Calculated properties

With DFT-PBEsol, we obtain for trigonal ordered ZrS₀.₅SeTe₀.₅ in No. 156 (+2% [11̄00] uniaxial strain) an average DOS within approximately ±0.4 eV of the Fermi level of 0.457 states/eV per atom.
Calculations on A15 Nb3Al in Pm-3n (-1% biaxial strain in the (110) plane) with DFT-r2SCAN yield an average DOS within approximately ±0.2 eV of the Fermi level of 1.293 states/eV per atom and a mean in-plane stress σ∥ (positive = tensile) of -1.486 GPa.
Calculations on Sn2ZnO3 in Cmme with DFT (LDA) yield an average DOS within approximately ±0.4 eV of the Fermi level of 0.059 states/eV per atom.
With HSE06@PBE, we obtain for tetragonal ordered Ga₀.₅Al₀.₅As in No. 115 (with the lattice vectors of GaAlP₂) a calculated minimum vertical band gap of 1.989 eV.
Calculations on hexagonal LuMn₃NiB in No. 191 with DFT-PBE yield a largest on-site spin moment of 2.030 μ_B.
Calculations on cubic Cr₃Te in No. 225 with DFT (LDA) yield a theoretical density of 9.178 g/cc, a mean nearest-neighbor separation of 2.554 angstrom, a unit cell dimension a of 5.899 angstrom and an average nearest-neighbor distance at the 8-coordinate Cr site of 2.554 angstrom.
With EAM (force field), we obtain for NiAg2Al5 in Pmm2 (-2.4% biaxial strain in the (001) plane) (remark: doubtful: it relaxed to a cell whose proportions differ from the given one's by over 8%) an E(ε) − E(0) of 8.507 meV atom⁻¹ and a mean in-plane stress σ∥ (positive = tensile) of -3.112 GPa.
With DFT (LDA), we obtain for orthorhombic tin(II) oxide (SnO) in No. 31 ((010) in-plane biaxial strain of -2%) a calculated energy band gap of 1.13 eV. Experiment gives unstrained SnO (P4/nmm) a band gap of 0.7 eV.
Calculations on orthorhombic Bi₂TeO₆ in No. 64 with DFT-PBEsol yield a volume per atom of 13.4 Å3/atom.
With AM05, we obtain for trigonal ordered Zn₀.₂₅Cd₀.₇₅Se₀.₅Te₀.₅ in No. 156 a lowest ω_opt(Γ) (< 0 if imaginary) of 23.32 cm-1.
With DFT-PBEsol, we obtain for tetragonal Ba₂ZrTaO₆ in No. 123 (under uniaxial strain of +2% in the [100] direction, other dimensions fixed) an average DOS within approximately ±0.2 eV of the Fermi level of 0.188 states/eV per atom, an E(ε) − E(0) of 5.877 meV atom⁻¹ and a longitudinal stress in uniaxial tension (+) or compression (−) of 6.228 GPa.
With PBE+D3, we obtain for CuPS2 in Amm2 an average DOS within approximately ±0.2 eV of the Fermi level of 0.318 states/eV per atom and an avg. Fermi velocity vF of 5.052 10⁵ m/s.
With r2SCAN+D3(BJ)-ATM, we obtain for orthorhombic ZrSi₂O₆ in No. 21 (pressurized to 3 GPa) a volume per atom of 16.5 Å3/atom.
Calculations on CuPt-ordered InP₀.₅As₀.₅ in No. 160 with GFN1-xTB (tight binding) yield a shear modulus (VRH average) of 19.43 GPa, a Young's modulus E in the Hill approximation of 52.62 GPa, a second-order elastic constant C11 of 90.31 GPa, a second-order elastic constant C12 of 47.66 GPa, a second-order elastic constant C13 of 42.44 GPa and a second-order elastic constant C33 of 95.71 GPa.
Calculations on LiScTa in P63/mmc with PET-OMat-S (machine-learned potential) yield a lowest ω_opt(Γ) (< 0 if imaginary) of 85.28 cm-1.
Calculations on rhombohedral ScCuO₂ (+0.75% [112̄0]/[11̄00] shear strain) with HSE06+D3(BJ)-ATM yield a calculated minimum vertical band gap of 3.644 eV. In experiments on unstrained ScCuO2 (3-layer polytype, R-3m), the optical gap is 3.88 eV (powder, UV-vis absorption spectra).
With DFT-r2SCAN, we obtain for Nd2PdO4 in I4/mmm a calculated energy band gap of 0.00 eV.
Calculations on cubic NbCd₃ in No. 221 with DFT-PBEsol yield a second-order elastic constant C44 of 72.60 GPa, a polycrystalline Poisson's ratio ν (Hill average) of 0.287, a polycrystalline longitudinal sound velocity of 4.463 km s⁻¹, a polycrystalline shear wave velocity of 2.438 km s⁻¹ and a θD from the mean sound velocity of 303.5 K.
With DFT-PBEsol, we obtain for tetragonal VRu₅Co₄ in No. 123 a magnetic moment per atom of 0.67 μB/atom.
With PET-OMAD-S (machine-learned potential), we obtain for Sn3PtS8 in R-3m (remark: without LO-TO splitting) a highest phonon wavenumber at q = 0 (without LO–TO splitting) of 327 cm-1.
Calculations on YAlSi2O7 in C2 with DFT-PBEsol yield a shear modulus (VRH average) of 72.83 GPa, a Young's modulus E in the Hill approximation of 189.3 GPa, a polycrystalline Poisson's ratio ν (Hill average) of 0.300, a polycrystalline longitudinal sound velocity of 8.056 km s⁻¹, a polycrystalline shear wave velocity of 4.308 km s⁻¹ and a θD from the mean sound velocity of 645.6 K.
Calculations on rhombohedral LiLa₂FeO₆ in No. 148 with DFT-PBEsol yield a volume per atom of 11.0 Å3/atom.
Calculations on orthorhombic silicon(IV) selenide (SiSe₂) in No. 72 (with the lattice vectors of SiS₂) with rev-vdW-DF2 (remark: without LO-TO splitting) yield a highest phonon wavenumber at q = 0 (without LO–TO splitting) of 503 cm-1. In experiments on unstrained SiSe2 (bulk chain structure of edge-sharing tetrahedra, Ibam), the highest zone-centre phonon is 515 cm⁻¹ (Raman).
Calculations on monoclinic CoPtPd₂Si₄ in No. 6 with PET-OMat-S (machine-learned potential) yield a shear modulus (VRH average) of 65.84 GPa, a Young's modulus E in the Hill approximation of 173.6 GPa, a polycrystalline Poisson's ratio ν (Hill average) of 0.319, a polycrystalline longitudinal sound velocity of 5.420 km s⁻¹, a polycrystalline shear wave velocity of 2.796 km s⁻¹ and a θD from the mean sound velocity of 384.2 K.